DFT results

crystal	space group	system	method	remark	result	expt.
B5N3As2	Cm	-	PBEsol	-	mean atomic volume 8.6 Å³ per atom	-
FeO	P63/mmc	spins parallel	LDA	-	density of states within about 0.4 eV of the Fermi energy 0.742 states/eV per atom; degree of spin polarisation around EF -63.05 %; largest single-site spin moment (m_max) 3.443 μ_B	FeO (Fm-3m): ordered moment 4.03 μB (for Fe, for the composition Fe₀.₉₉O, at 8 K, by neutron diffraction, on a powder)
Ca2HfGeO6	I4/m	-	evGW@r2SCAN	-	strong-absorption onset (α = 10 μm⁻¹) 8.655 eV; reflectance (589 nm) 8.729 %; index of refraction at 589 nm 1.839; extinction coefficient κ (λ = 589 nm) 0.000; index of refraction at 193 nm 2.062; extinction coefficient κ (λ = 193 nm) 0.000	-
GeIBr2	C2/m	-	rev-vdW-DF2	-	formation enthalpy -0.72 eV/atom	-
Sc5HfCu4	P4/mmm	-	PET-OMat-S (machine-learned potential)	-	elastic stiffness c44 51.40 GPa; Poisson's ratio (Hill) 0.305; longitudinal sound speed in the polycrystalline material 4.737 km s⁻¹; speed of sound (shear waves, polycrystal) 2.510 km s⁻¹; Debye temperature derived from elastic moduli 316.6 K	-
FeIr4	C2/m	-1% biaxial strain in the (001) plane	PBEsol+SOC	-	density of states within about 0.4 eV of the Fermi energy 0.973 states/eV per atom; largest single-site spin moment (m_max) 2.228 μ_B; largest orbital moment magnitude on any atom 0.093 μ_B	-
CrRuP	Pnma	-	r2SCAN	-	maximum first-shell bond length around phosphorus 2.665 angstrom	-
C24H20ClNO2S2	P-1	-	HSE06+D3(BJ)	-	computed Eg (direct) 1.314 eV	-
Na2Nb2Se3S	P3m1	-	MACE-MPA-0 (machine-learned potential)	-	lowest optical-branch frequency at the BZ center (negative for an imaginary mode) 40.35 cm⁻¹	-
monoclinic ZrO2	P21/c	+6.75% shear strain between [100] and [010]	vdW-DF2	doubtful	hole eff. mass (directional harmonic avg.) 2.540 mₑ	-
MnRu	Pm-3m	-	PET-OMat-S (machine-learned potential)	-	mean atomic volume 13.4 Å³ per atom	-
Ti6ScInN2	P4/mmm	-	PBEsol	-	reflectance (589 nm) 48.87 %; index of refraction at 589 nm 3.550; index of refraction at 193 nm 1.462; extinction coefficient κ (λ = 193 nm) 2.317	-
In3NAsSb	Cm	-	r2SCAN	-	mean atomic volume 25.8 Å³ per atom	-
RaTiSeO6	P312	at 6 GPa	r2SCAN	-	mean atomic volume 14.0 Å³ per atom	-
Ba4Al	I4/m	-	PBEsol	-	mean atomic volume 47.4 Å³ per atom	-
Co3Pt2	P-3m1	+1.5% biaxial strain in the (0001) plane, other dimensions held	PBEsol	-	largest single-site spin moment (m_max) 1.890 μ_B; direction-averaged in-plane stress σip (positive for tension) 8.667 GPa	-